Relaxed structures from a DFT study of interstitial Pt in WSe2 (P63/mmc)

They can include metastable forms and reference structures, such as a clean host or a free molecule. Learned potentials proposed many of the starting structures, and made any amorphous part.

A periodic cell (PtSe36W18, charge -2), relaxed in r2SCAN+rVV10:
55
Lattice="9.9001 0 0 4.95 8.5737 0 0 0 13.1509" pbc="T T T"
Pt 14.845 8.571 0.001
Se 1.666 0.965 1.702
Se 4.958 0.978 1.721
Se 8.244 0.959 1.712
Se 3.325 3.809 1.725
Se 6.582 3.807 1.738
Se 9.901 3.81 1.701
Se 4.947 6.669 1.706
Se 8.244 6.675 1.704
Se 11.551 6.673 1.709
W 3.324 1.918 3.424
W 6.581 1.914 3.431
W 9.901 1.901 3.373
W 11.558 4.744 3.369
W 4.946 4.753 3.437
W 8.242 4.758 3.372
W 6.594 7.631 3.375
W 9.886 7.641 3.371
W 13.201 7.627 3.381
Se 1.65 0.96 5.047
Se 9.902 3.816 5.026
Se 8.254 6.67 5.029
Se 11.538 6.665 5.023
Se 4.953 0.946 5.072
Se 8.262 0.956 5.05
Se 3.298 3.82 5.074
Se 6.611 3.824 5.071
Se 4.955 6.687 5.052
Se 3.312 1.909 8.121
Se 6.596 1.904 8.114
Se 9.895 1.887 8.091
Se 4.947 4.757 8.117
Se 8.239 4.751 8.074
Se 11.551 4.754 8.071
Se 6.588 7.617 8.093
Se 9.897 7.627 8.073
Se 13.2 7.613 8.097
W 9.904 3.82 9.709
W 8.268 6.661 9.715
W 11.526 6.655 9.721
W 1.648 0.947 9.763
W 4.964 0.932 9.773
W 8.256 0.943 9.768
W 3.292 3.83 9.776
W 6.607 3.816 9.772
W 4.949 6.672 9.77
Se 3.299 1.901 11.434
Se 6.606 1.898 11.44
Se 9.903 1.903 11.438
Se 4.949 4.764 11.443
Se 8.268 4.766 11.407
Se 11.525 4.764 11.42
Se 6.605 7.616 11.431
Se 9.892 7.596 11.424
Se 13.184 7.61 11.44

A periodic cell (PtSe36W18, charge -1, atomic moments summing to 0.9 μB), relaxed in r2SCAN+rVV10:
55
Lattice="9.9001 0 0 4.95 8.5737 0 0 0 13.1509" pbc="T T T"
Pt 14.847 8.573 -0.001
Se 1.659 0.962 1.713
Se 4.956 0.973 1.717
Se 8.245 0.962 1.719
Se 3.317 3.811 1.718
Se 6.589 3.811 1.726
Se 9.902 3.81 1.7
Se 4.951 6.668 1.715
Se 8.245 6.677 1.7
Se 11.555 6.676 1.702
W 3.317 1.916 3.408
W 6.581 1.914 3.414
W 9.899 1.907 3.378
W 4.946 4.748 3.416
W 8.245 4.762 3.367
W 11.554 4.755 3.364
W 6.599 7.625 3.378
W 9.893 7.633 3.365
W 13.197 7.623 3.38
Se 1.651 0.959 5.042
Se 8.255 0.957 5.044
Se 9.903 3.821 5.027
Se 4.953 6.679 5.043
Se 8.258 6.671 5.028
Se 11.542 6.668 5.024
Se 4.951 0.949 5.057
Se 3.296 3.818 5.059
Se 6.613 3.823 5.059
Se 3.308 1.906 8.12
Se 6.591 1.903 8.116
Se 9.897 1.896 8.099
Se 4.947 4.752 8.119
Se 8.237 4.751 8.086
Se 11.554 4.756 8.086
Se 6.595 7.616 8.1
Se 9.899 7.624 8.088
Se 13.198 7.615 8.102
W 9.904 3.826 9.728
W 8.268 6.66 9.731
W 11.533 6.658 9.737
W 4.957 0.941 9.779
W 8.251 0.95 9.765
W 1.652 0.951 9.763
W 3.295 3.819 9.78
W 6.605 3.811 9.777
W 4.951 6.667 9.766
Se 3.295 1.897 11.442
Se 6.604 1.896 11.444
Se 9.899 1.905 11.428
Se 4.948 4.764 11.445
Se 8.26 4.763 11.418
Se 11.532 4.762 11.426
Se 6.604 7.612 11.425
Se 9.894 7.601 11.428
Se 13.191 7.612 11.43

A periodic cell (PtSe36W18, charge -2), relaxed in HSE06:
55
Lattice="9.9001 0 0 4.95 8.5737 0 0 0 13.1509" pbc="T T T"
Pt 14.846 8.572 0
Se 1.662 0.961 1.713
Se 4.958 0.978 1.735
Se 8.247 0.956 1.723
Se 3.326 3.81 1.739
Se 9.901 3.809 1.718
Se 4.947 6.675 1.717
Se 8.244 6.675 1.721
Se 11.55 6.673 1.727
Se 6.58 3.807 1.753
W 3.321 1.917 3.421
W 6.583 1.911 3.428
W 9.9 1.9 3.373
W 11.557 4.742 3.37
W 4.945 4.757 3.433
W 8.241 4.756 3.373
W 6.592 7.63 3.375
W 9.884 7.641 3.373
W 13.2 7.626 3.382
Se 1.65 0.96 5.033
Se 8.262 0.956 5.038
Se 9.902 3.815 5.012
Se 4.955 6.689 5.04
Se 8.253 6.67 5.015
Se 11.538 6.664 5.009
Se 4.953 0.947 5.056
Se 3.298 3.821 5.058
Se 6.61 3.823 5.055
Se 3.312 1.909 8.135
Se 6.596 1.904 8.129
Se 9.895 1.885 8.104
Se 4.947 4.758 8.132
Se 8.24 4.751 8.09
Se 11.551 4.753 8.086
Se 6.587 7.617 8.106
Se 9.897 7.626 8.088
Se 13.2 7.614 8.111
W 9.905 3.816 9.712
W 8.266 6.663 9.717
W 11.529 6.657 9.724
W 1.649 0.948 9.762
W 4.965 0.933 9.772
W 8.257 0.943 9.768
W 3.293 3.831 9.774
W 6.608 3.817 9.771
W 4.95 6.674 9.77
Se 3.299 1.9 11.417
Se 6.606 1.899 11.423
Se 9.903 1.898 11.427
Se 4.949 4.765 11.426
Se 8.269 4.767 11.392
Se 11.524 4.764 11.405
Se 6.602 7.619 11.421
Se 9.892 7.596 11.41
Se 13.188 7.613 11.43

A periodic cell (PtSe36W18, charge -1, net moment 1 μB), relaxed in HSE06:
55
Lattice="9.9001 0 0 4.95 8.5737 0 0 0 13.1509" pbc="T T T"
Se 1.656 0.96 1.723
Se 4.956 0.974 1.729
Se 8.248 0.96 1.73
Se 3.318 3.812 1.731
Se 6.589 3.811 1.739
Se 9.902 3.809 1.715
Se 4.951 6.67 1.727
Se 8.245 6.678 1.715
Se 11.555 6.676 1.717
W 3.313 1.914 3.403
W 6.583 1.913 3.41
W 9.898 1.906 3.377
W 4.945 4.75 3.412
W 8.245 4.762 3.367
W 11.552 4.754 3.365
W 6.597 7.624 3.378
W 9.891 7.631 3.365
W 13.195 7.622 3.381
Se 4.951 0.949 5.041
Se 1.652 0.959 5.028
Se 8.255 0.957 5.03
Se 3.296 3.818 5.043
Se 6.613 3.823 5.043
Se 9.903 3.82 5.012
Se 4.953 6.678 5.031
Se 8.258 6.671 5.014
Se 11.542 6.668 5.01
Se 3.308 1.906 8.134
Se 6.592 1.903 8.13
Se 9.896 1.895 8.113
Se 4.946 4.753 8.132
Se 8.237 4.751 8.101
Se 11.554 4.755 8.102
Se 6.594 7.616 8.113
Se 9.899 7.624 8.104
Se 13.198 7.614 8.116
W 9.904 3.823 9.732
W 8.267 6.662 9.735
W 11.536 6.66 9.742
W 4.958 0.942 9.779
W 8.252 0.95 9.766
W 1.654 0.952 9.763
W 3.297 3.82 9.78
W 6.604 3.812 9.777
W 4.952 6.668 9.767
Se 3.295 1.897 11.427
Se 6.605 1.896 11.429
Se 9.899 1.903 11.417
Se 4.948 4.765 11.43
Se 8.261 4.763 11.405
Se 11.532 4.762 11.413
Se 6.601 7.614 11.414
Se 9.894 7.6 11.415
Se 13.194 7.614 11.421
Pt 14.848 8.573 13.149

A periodic cell (PtSe36W18, charge -2), relaxed in DD-RSH-CAM:
55
Lattice="9.9001 0 0 4.95 8.5737 0 0 0 13.1509" pbc="T T T"
Pt 14.846 8.572 0
Se 1.663 0.962 1.713
Se 4.958 0.979 1.73
Se 8.246 0.957 1.724
Se 3.326 3.81 1.735
Se 6.581 3.807 1.749
Se 9.901 3.809 1.714
Se 4.947 6.673 1.718
Se 8.244 6.675 1.718
Se 11.55 6.674 1.723
W 3.321 1.917 3.42
W 6.583 1.911 3.428
W 9.9 1.9 3.375
W 11.557 4.742 3.37
W 4.945 4.757 3.433
W 8.242 4.756 3.373
W 6.593 7.63 3.378
W 9.884 7.641 3.373
W 13.199 7.625 3.384
Se 1.65 0.96 5.038
Se 8.262 0.956 5.043
Se 9.903 3.816 5.017
Se 4.955 6.689 5.045
Se 8.254 6.67 5.02
Se 11.537 6.664 5.014
Se 4.953 0.948 5.06
Se 3.299 3.821 5.062
Se 6.61 3.823 5.059
Se 3.313 1.91 8.13
Se 6.595 1.904 8.123
Se 9.894 1.885 8.099
Se 4.947 4.757 8.127
Se 8.24 4.751 8.086
Se 11.55 4.753 8.083
Se 6.588 7.617 8.101
Se 9.896 7.626 8.084
Se 13.199 7.613 8.105
W 9.905 3.816 9.712
W 8.266 6.663 9.717
W 11.528 6.657 9.724
W 1.65 0.949 9.76
W 4.965 0.933 9.771
W 8.257 0.944 9.766
W 3.293 3.832 9.774
W 6.608 3.817 9.771
W 4.95 6.673 9.768
Se 3.299 1.9 11.421
Se 6.606 1.898 11.426
Se 9.903 1.899 11.426
Se 4.949 4.765 11.43
Se 8.269 4.766 11.395
Se 11.523 4.764 11.41
Se 6.603 7.618 11.42
Se 9.891 7.595 11.414
Se 13.186 7.612 11.43

A periodic cell (PtSe36W18, charge -1, net moment 1 μB), relaxed in DD-RSH-CAM with forces of up to 0.11 eV/Å left:
55
Lattice="9.9001 0 0 4.95 8.5737 0 0 0 13.1509" pbc="T T T"
Pt 14.847 8.573 -0.001
Se 1.659 0.962 1.722
Se 4.955 0.973 1.726
Se 8.245 0.962 1.728
Se 3.316 3.811 1.727
Se 6.589 3.81 1.735
Se 9.901 3.809 1.709
Se 4.951 6.667 1.725
Se 8.245 6.676 1.709
Se 11.554 6.675 1.711
W 3.317 1.916 3.407
W 6.582 1.915 3.413
W 9.9 1.907 3.378
W 4.947 4.748 3.416
W 8.246 4.763 3.367
W 11.555 4.755 3.364
W 6.6 7.625 3.378
W 9.894 7.633 3.365
W 13.198 7.624 3.38
Se 4.95 0.948 5.048
Se 1.651 0.958 5.033
Se 8.254 0.957 5.035
Se 3.295 3.817 5.05
Se 9.902 3.82 5.017
Se 4.952 6.678 5.034
Se 8.257 6.67 5.019
Se 11.541 6.667 5.015
Se 6.612 3.822 5.05
Se 3.309 1.907 8.13
Se 6.592 1.904 8.125
Se 9.898 1.897 8.108
Se 4.947 4.752 8.129
Se 8.238 4.751 8.095
Se 11.554 4.757 8.095
Se 6.595 7.617 8.109
Se 9.9 7.625 8.097
Se 13.199 7.615 8.111
W 9.903 3.825 9.728
W 8.268 6.659 9.731
W 11.532 6.657 9.737
W 4.956 0.94 9.779
W 8.25 0.949 9.765
W 1.651 0.95 9.763
W 3.294 3.818 9.78
W 6.604 3.81 9.777
W 4.95 6.666 9.766
Se 3.295 1.898 11.433
Se 6.605 1.897 11.435
Se 9.899 1.906 11.419
Se 4.949 4.764 11.436
Se 8.261 4.763 11.409
Se 11.533 4.763 11.417
Se 6.604 7.613 11.416
Se 9.895 7.601 11.419
Se 13.192 7.613 11.421
